## Tb2Fe17C (C2/m)
DFT (r2SCAN) results
average volume per atom: 13.3 Å³ per atom

## Sc2WOs3 (P63/mmc)
DFT-LDA results
average volume per atom: 16.4 Å³ per atom

## Sr2HgSbO6 (Fm-3m)
DFT (r2SCAN) results
average volume per atom: 14.2 Å³ per atom

## ZnBPO (R3m)
DFT (r2SCAN) results
average volume per atom: 12.0 Å³ per atom

## K3Na3Ni4O8 (P1)
r²SCAN+U results
average volume per atom: 15.1 Å³ per atom

## TiV2O6 (P4_2/mnm)
DFT (r2SCAN) results
average volume per atom: 10.0 Å³ per atom

## PtBiSb (P2_13)
r²SCAN+rVV10 results
average volume per atom: 24.0 Å³ per atom

## Ti3W2ReSi12 (C222)
DFT (r2SCAN) results
average volume per atom: 13.5 Å³ per atom

## Ti3O4F (Cmcm)
DFT (PBEsol) results
average volume per atom: 11.8 Å³ per atom

## Sc2Si2O7 (P21/c)
DFT (r2SCAN) results
average volume per atom: 11.4 Å³ per atom
experimental value: Sc2Si2O7 (C2/m): volume = 11.47 Å³/atom (diffraction)

## TlAgBi2SnSe5 (R3m)
r²SCAN+rVV10 results
average volume per atom: 27.0 Å³ per atom

## zircon-type hafnium(IV) silicate
hybrid DFT (HSE06) results
average volume per atom: 10.8 Å³ per atom
experimental value: volume = 10.73 Å³/atom (diffraction)

## calcite-type gallium orthoborate (R-3c)
r²SCAN+rVV10 results
average volume per atom: 8.5 Å³ per atom
experimental value: volume = 8.53 Å³/atom (100 K, diffraction)

## Cu3Ga (Fm-3m)
DFT (r2SCAN) results
average volume per atom: 12.2 Å³ per atom

## Li2In3Si2As (Imm2)
DFT (r2SCAN) results
average volume per atom: 22.4 Å³ per atom

## MgHgO2 (R-3m)
DFT (r2SCAN) results
average volume per atom: 13.3 Å³ per atom